Computed values

Task: estimate the DFT (PBEsol) result for Mn5Pt2PdNi2 [P4/mmm].
Answer: average volume per atom 13.4 Å³ per atom

Task: estimate the DFT (PBEsol) result for Mg2RuGa [P63/mmc].
Answer: average volume per atom 17.3 Å³ per atom

Q: What does DFT (PBEsol) give for Mn$_{6}$B$_{2}$Si [Immm] (-0.8% isotropic strain within the (100) plane)?
A: The average volume per atom is 9.2 Å³ per atom.

Task: estimate the MACE-MPA-0 (machine-learned potential) result for TiCo$_{3}$ [Fm$\bar{3}$m].
Answer: average volume per atom 11.9 Å³ per atom
Experimentally, TiCo3 (Pm-3m) has a volume of 11.80 Å³/atom (diffraction).

Task: estimate the HSE06+D3 result for S [Cmcm] (at 4.5 GPa).
Answer: average volume per atom 20.2 Å³ per atom
When S (Fddd) at ambient pressure is measured, the volume is 25.32 Å³/atom (diffraction).

Q: What does DFT-LDA give for CaPb$_{3}$ [Pm$\bar{3}$m] (-1% isotropic strain within the (001) plane)?
A: The average volume per atom is 27.3 Å³ per atom.
In the lab, unstrained CaPb3 (Pm-3m) shows a volume of 29.25 Å³/atom (diffraction).

Q: What does DFT-LDA give for K2CaI4 [I4/mmm]?
A: The average volume per atom is 42.9 Å³ per atom.

Q: What does MACE-MPA-0 (machine-learned potential) give for La$_{2}$Ga$_{2}$ZnCd [P$\bar{3}$m1]?
A: The average volume per atom is 24.2 Å³ per atom.